According to DFT-PBE, CaF2 (Pmc21, orthorhombic) has an atomic volume of 14.7 A^3/atom. In experiments on CaF2 (Fm-3m), the volume is 13.58 Å³/atom (diffraction).
At the PBE+D3 level, coesite (SiO2) shows an atomic volume of 11.6 A^3/atom. As measured, SiO2 (C2/c) has a volume of 11.39 Å³/atom (diffraction).
At the MACE-MPA-0 (machine-learned potential) level, rhombohedral perovskite KNbO3 shows an atomic volume of 13.7 A^3/atom. In the lab, KNbO3 (P4mm) shows a volume of 12.98 Å³/atom (diffraction).
According to DFT-PBEsol, Ag5In4Sn (Cm, monoclinic) (+2% biaxial strain parallel to (010)) has an atomic volume of 21.2 A^3/atom.
According to DFT-PBE, Li6O2ClI (P4/mmm) has an atomic volume of 13.1 A^3/atom.
According to PET-OMat-S (machine-learned potential), CoPtCuNi (P4mm, tetragonal) has an atomic volume of 12.4 A^3/atom.
According to DFT-PBEsol, TaNbO5 (Pm, monoclinic) (-1% axial strain in the [001] direction) has an atomic volume of 13.7 A^3/atom.
At the r2SCAN+D3(BJ) level, Hg4MgSeTe4 (R3m, rhombohedral) shows an atomic volume of 33.3 A^3/atom.
At the PET-MAD-S 1.6 (machine-learned potential) level, AlBN2 (P3m1, trigonal) (+2% biaxial strain parallel to (0001)) shows an atomic volume of 8.5 A^3/atom.
At the DFT-PBEsol level, CsBaI3 (Pm-3m, cubic) shows an atomic volume of 58.0 A^3/atom.
At the PET-OMat-S (machine-learned potential) level, rutile MnF2 (P42/mnm) shows an atomic volume of 13.8 A^3/atom. In experiments on MnF2 (P42/mnm), the volume is 13.11 Å³/atom (diffraction).
At the PET-MAD-S 1.6 (machine-learned potential) level, NbW5 (Cmmm, orthorhombic) shows an atomic volume of 16.3 A^3/atom.